BaPbZr$_2$O$_6$ [Pmm2, No. 25]
functional: PBEsol
computed smallest direct gap: 3.543 eV

SiO2 [P6222], -1.2% biaxial strain in the (10-10) plane
functional: optB88-vdW
volume: 13.9 Å³ per atom
measured: unstrained SiO2 (P6222): volume = 13.23 Å³/atom (diffraction)

ordered Ca$_3$Sn$_{0.5}$Si$_{0.5}$N [Fm$\bar{3}$m, No. 225]
functional: PBEsol
volume: 22.0 Å³ per atom

GeTiO$_3$ [Amm2, No. 38], under 16 GPa
functional: GW (G0W0@PBEsol)
computed band gap: 3.36 eV

ordered Mg$_{0.375}$Zn$_{0.625}$Te [Pm, No. 6]
functional: MACE-MPA-0 (machine-learned potential)
remark: without LO-TO splitting
top optical phonon: 257 cm⁻¹

RhO$_2$ [Fm$\bar{3}$m, No. 225]
functional: PBE
density of states within about 0.2 eV of the Fermi level: 0.467 states/eV per atom
mean Fermi velocity: 4.596 10⁵ m/s
energy relative to the rutile structure: 272.3 meV/atom

ordered BeTe$_{0.5}$S$_{0.5}$ [P$\bar{4}$m2, No. 115]
functional: PBE
density: 4.008 g/cm³
mean distance to the nearest neighbour: 2.238 Å
lattice constant a: 3.739 Å
lattice constant c: 5.265 Å
mean distance from the Be site to its 4 nearest neighbours: 2.292 Å

InAuTe [P6$_3$/mmc, No. 194]
functional: optB88-vdW
volume: 29.7 Å³ per atom

Mn$_9$PtNi$_2$ [P4/mmm, No. 123]
functional: PBEsol
remark: not the ground state
net moment: 0.20 μB per atom

HfVO4 [Pc], -3% biaxial strain in the (001) plane
functional: PBEsol
computed band gap: 0.00 eV

alpha-Mg3Bi2 [P-3m1]
functional: PBEsol
bulk modulus: 40 GPa
measured: bulk modulus = 37 GPa (trigonal CaAl2Si2-type, 300 K, equation of state fit to powder XRD)

Au$_3$Cu$_3$Sb$_2$ [Pmm2, No. 25]
functional: LAK
density of states within about 0.2 eV of the Fermi level: 0.296 states/eV per atom